First-principles data

B11 TiCu, neutral Ti_Cu, calculated in a cell of 32 atoms; GGA-PBE; D(E) averaged from about 0.4 eV below to about 0.4 eV above EF 0.796 states/eV per atom
(11-20) Li2NbBiO6 surface (R-3), t_film = 10.4 Å; HSE06@PBE; CBM depth below vacuum 6.00 eV
Ag3Sb (Pm-3m); GGA-PBE; D(E) averaged from about 0.4 eV below to about 0.4 eV above EF 0.302 states/eV per atom; ΔH_mix from the Fm-3m end members Ag and Sb -54.21 meV atom⁻¹
InAl4P3As2 (Cm), (010) surface, 8.0 Å film; r²SCAN; ionization energy 5.76 eV
3C-carborundum, B_Si, 1 of 27 replaced; GGA-PBE; cell length a 4.368 angstrom; mean dopant–neighbour distance over the 4 closest atoms 1.765 angstrom; change in cell volume per atom -1.224 %
PtSeTe (P3m1), neutral F interstitial, 27-atom cell; r²SCAN; D(E) averaged from about 0.4 eV below to about 0.4 eV above EF 0.249 states/eV per atom
(010) H-lanthanum orthoborate surface (P21/m), t_film = 7.7 Å; HSE06+D3(BJ); calculated band gap 5.31 eV
anhydrous magnesium chloride (P42/mnm), S_Cl, 1-in-16 doping, with -1% equibiaxial strain parallel to (001); r²SCAN (remark: doubtful: it includes the strain energy of another functional's geometry); substitution energy E_sub 2.74 eV
zinc-blende ZnS (F-43m); PET-MAD-S 1.6 (machine-learned potential); mean atomic volume 19.6 Å3/atom; vs measured: volume 19.09 Å³/atom (diffraction)
W3Pd3SiGe2 (P-6); LDA (remark: doubtful: the cell and its end members may not have kept one structure); E_mix (ref. WPdGe and WPdSi, both P-62m) -10.35 meV atom⁻¹
(11-20) Ga3P2As surface (P3m1), t_film = 3.9 Å; GGA-PBEsol; ionization energy 5.53 eV
monoclinic LaTaO4 (P21/c), (001) surface, 7.6 Å film; LDA; CBM depth below vacuum 1.95 eV
Bi2Te3-type In2Te3 (R-3m), sheet, 2 layers; PBE+D4; energy of cleavage 0.53 J m⁻²
Tl2VCS (P-6m2), Pb substituting for Tl, 25% Pb; GGA-PBEsol; D(E) averaged from about 0.4 eV below to about 0.4 eV above EF 0.529 states/eV per atom; spin polarization P close to the Fermi level 43.63 %; net μ_spin per cell 1.553 μB; largest single-site spin moment (m_max) 1.025 μB
In2S3 (R-3c), (10-11) surface, 5.5 Å film; HSE06@PBE; calculated minimum direct energy gap 2.409 eV; vs measured: bulk In2S3 (β, I41/amd): smallest direct gap 2.0 eV (300 K, optical)
PbSnSeTe (R3m); r²SCAN; cell length a 4.438 angstrom; c lattice constant 21.73 angstrom; crystal density 7.156 g/cc; average distance from each atom to its closest neighbor 3.088 angstrom; minimum distance between any two atoms 3.030 angstrom
TaPO (P21/c); GGA-PBE; Debye temperature from elastic constants 282.3 K
(010) ordered In0.5Al0.5P surface (Pmc21), t_film = 13.8 Å; GGA-PBEsol; average distance from each atom to its closest neighbor 2.411 angstrom; vertical distance between the film's topmost and bottommost nuclei 11.86 angstrom; minimum distance between any two atoms 2.384 angstrom
monoclinic caustic soda (P21/m), neutral V_O, calculated in a cell of 24 atoms; PBE0; calculated largest gap near EF 5.639 eV; calculated highest occupied to lowest unoccupied eigenvalue gap 5.639 eV
(11-20) θ-tantalum(III) nitride surface (P-6m2), t_film = 13.3 Å; r2SCAN+SOC; E_vac − EF 4.58 eV; vs measured: TaN (phase not stated): work function 4.3 eV (film, approximate, gate metal)
ordered WTe0.25S1.75, 2D sheet; PET-OMAD-S (machine-learned potential); mixing energy relative to isostructural WTe2 and WS2 sheets -0.305 meV atom⁻¹
Ga2Al2N3Sb (Pm), neutral V_Ga (next to 1 N), calculated in a cell of 32 atoms; GGA-PBEsol; D(E) averaged from about 0.4 eV below to about 0.4 eV above EF 0.193 states/eV per atom
(100) SrScSi4 surface (I-4m2), t_film = 8.4 Å; r2SCAN+rVV10; E_vac − EF 3.36 eV
Sn2S3Te (R-3m), neutral Te vacancy, 24-atom cell, from the pure elements; GGA-PBEsol; formation energy E_f 0.67 eV
(101) RhCo2Pt3 surface (P4/mmm), t_film = 5.3 Å; PET-OMat-S (machine-learned potential); E_surf 1.85 J m⁻²
SnGe (Imm2), (010) surface, 7.2 Å film, hydrogen-capped; HSE; ionization energy 4.90 eV
Ga4Al2N5P (P3m1), neutral Ga vacancy (site 4 of 4), 36-atom cell, from the pure elements; MACE-MPA-0 (machine-learned potential); formation energy E_f 5.28 eV
(0001) MnZn3 surface (P63/mmc), t_film = 4.3 Å; GGA-PBE; E_vac − EF 4.27 eV
Cd2HgZnTe4 (C2); PBEsol+D3(BJ); mean atomic volume 31.1 Å3/atom
Al3As2Sb (P3m1), neutral V_Al (next to 3 As and 1 Sb), calculated in a cell of 54 atoms; WC; calculated largest gap near EF 0.791 eV; calculated highest occupied to lowest unoccupied eigenvalue gap 0.000 eV
TiSnO4 (I-4m2); GGA-PBE; Voigt–Reuss–Hill shear modulus 45.57 GPa; modulus of elasticity (Hill average) 125.2 GPa; E_mix (ref. SnO2 and TiO2, both I41/amd) 36.51 meV atom⁻¹; Poisson's ratio (Voigt–Reuss–Hill average) 0.373; longitudinal wave velocity of the polycrystalline aggregate 6.784 km s⁻¹; isotropic aggregate VS 3.051 km s⁻¹
(010) Ga4P2AsSb surface (Cm), t_film = 10.0 Å; HSE06@PBE; calculated minimum direct energy gap 1.600 eV